{"formula": "Sn2As2Te5", "sg": "P-3m1", "xc": "optB86b-vdW", "magnetization M [μB/atom]": 0.00}
{"formula": "monoclinic bismuth scandium oxide", "xc": "HSE06", "calculated VBM–CBM gap [eV]": 3.89}
{"formula": "CrMn6SnN2", "sg": "P4/mmm", "xc": "r2SCAN", "rigidity modulus [GPa]": 65, "Young's modulus (Y) [GPa]": 163}
{"formula": "KMgAs", "sg": "P4/nmm", "xc": "HSE06", "calculated VBM–CBM gap [eV]": 1.94}
{"formula": "KOCN", "sg": "Ima2", "xc": "r2SCAN", "calculated density [g cm⁻³]": 2.11, "signed distance to the hull of all other phases (positive above) [meV/atom]": 53, "cohesive energy (E_coh) [eV atom⁻¹]": 5.11}
{"formula": "Li4OCl2", "sg": "I4/mmm", "xc": "HSE06", "calculated smallest valence-to-conduction band separation at the same k-point [eV]": 7.09}
{"formula": "(100)-oriented Ti2MnOs surface", "sg": "Fm-3m", "xc": "r2SCAN", "surface energy per unit area [J/m^2]": 2.42}
{"formula": "(101)-oriented NaTi2O4 surface", "sg": "Pnma", "xc": "r2SCAN", "surface energy per unit area [J/m^2]": 1.12}
{"formula": "caesium hexafluorohafnate", "sg": "P-3m1", "xc": "r2SCAN", "cell volume per atom [Å³/atom]": 19.5, "experiment": "volume = 19.65 Å³/atom (diffraction)"}
{"formula": "ZrS3", "sg": "P21/m", "xc": "HSE06+D3", "ΔEf [eV atom⁻¹]": -1.44, "experiment": "formation enthalpy = -619.8 kJ/mol (powder, assessed value from Chemical Thermodynamics of Zirconium)"}
{"formula": "(210)-oriented NbPdB surface", "sg": "Pnma", "xc": "r2SCAN", "work function Φ [eV]": 4.48}
{"formula": "Mo2AlSi3", "sg": "P4mm", "xc": "r2SCAN", "cell volume per atom [Å³/atom]": 13.8}
{"formula": "Ti2SnO6", "sg": "P42/mnm", "case": "element: O", "xc": "r2SCAN", "O vacancy formation energy E_vac at the surface [eV]": 2.90}
{"formula": "Cu11Ga3", "sg": "Amm2", "xc": "r2SCAN", "cell volume per atom [Å³/atom]": 12.0}
{"formula": "Lu6WO12", "sg": "R-3", "xc": "r2SCAN", "calculated density [g cm⁻³]": 9.67, "signed distance to the hull of all other phases (positive above) [meV/atom]": -9, "cohesive energy (E_coh) [eV atom⁻¹]": 7.13}
{"formula": "(110)-oriented TaW7 surface", "sg": "Im-3m", "case": "slab: large", "xc": "RPBE", "DFT-RPBE adsorption energy E_ads of Cl [eV]": -1.61}
{"formula": "Ca2Ir2O7", "sg": "Imma", "xc": "r2SCAN", "cell volume per atom [Å³/atom]": 12.1}
{"formula": "CaNi3Zn2", "sg": "P6/mmm", "xc": "r2SCAN", "crystal elongation from the Wulff construction": 1.18, "flatness of the crystal's equilibrium form": 1, "area fraction of the dominant facet family in the Wulff shape [%]": 29, "weighted surface energy of the Wulff shape [J/m^2]": 1.495, "formation energy of a 5-nanometer particle [eV atom⁻¹]": -0.082, "sphericity (Wulff construction)": 0.96}
{"formula": "Zr2CN", "sg": "R-3m", "xc": "PBEsol", "bulk modulus K [GPa]": 253}
{"formula": "manganese selenogallate", "sg": "I-4", "case": "gap: G0W0, wavelength: 589, thickness: 500", "xc": "r2SCAN with independent particles and G0W0's gap, at 589 nm", "refractive index n at 589 nm (below the direct band gap)": 2.60, "Δn at 589 nm (for hν < direct Eg)": 0.009}
{"formula": "Li4Mn3Ti5O16", "sg": "Pm", "xc": "r2SCAN+U", "bulk modulus K [GPa]": 123}
{"formula": "CuAlTeS", "sg": "Cc", "xc": "HSE06", "calculated VBM–CBM gap [eV]": 2.50}
{"formula": "mercury(II) orthoborate", "sg": "R-3c", "xc": "G0W0 from r2SCAN", "calculated Eg (G0W0) [eV]": 4.60}
{"formula": "Rh5HgGa4", "sg": "P4/mmm", "xc": "r2SCAN", "current spin polarisation (positive for majority spin) [%]": 0.00, "smallest principal plasma frequency [eV]": 4.19, "largest principal plasma frequency [eV]": 4.81, "ρ × λ [10⁻¹⁶ Ω m²]": 18.8, "minimum ρλ over the transport axes [10⁻¹⁶ Ω m²]": 17.4, "highest ρλ among the transport axes [10⁻¹⁶ Ω m²]": 22.5}